{"formula": "KAgF4", "sg": "I4/mcm", "xc": "r2SCANh", "calculated electronic band gap [eV]": 3.35}
{"formula": "monoclinic IrNaKO₄", "sg": "#15", "xc": "r2SCAN+rVV10", "calculated direct gap E_g^dir [eV]": 0.90}
{"formula": "tetragonal CoMnY₂Si₂", "sg": "#129", "xc": "DFT-r2SCAN", "mean atomic volume [Å^3/atom]": 18.3}
{"formula": "CdZnNCl", "sg": "P3m1", "xc": "DFT-r2SCAN", "calculated density [g/cm^3]": 4.75, "E_coh [eV/atom]": 2.39, "electronic density of states at the Fermi level N(E_F) [per eV per atom]": 0.022}
{"formula": "PdP2O6", "sg": "Pmna", "xc": "DFT-PBE", "magnetic moment per atom [Bohr magnetons per atom]": 0.00}
{"formula": "SmPd2Sb2", "sg": "P4/nmm", "xc": "DFT-r2SCAN", "remark": "4f levels left out", "calculated electronic band gap [eV]": 0.00}
{"formula": "tetragonal RuSmSi", "sg": "#129", "xc": "the Hubbard-I limit (on PBEsol, with multiplets scaled to measurement)", "energy of the unoccupied 4f level above the Fermi level [eV]": 1.07, "Hubbard-I lanthanide valency": 3}
{"formula": "D03-ordered triiron aluminide", "xc": "DFT-r2SCAN", "maximum on-site magnetic moment [μB]": 2.64, "saturation magnetization [T]": 1.79, "Fermi-level spin polarization magnitude [%]": 71, "energetic preference for ferromagnetism over the lowest-lying alternative ordering [meV per magnetic atom]": 121, "observed": "ordered moment 1.46 μB (for Fe, Fe II site, average), saturation magnetisation 1.1 T (293 K)"}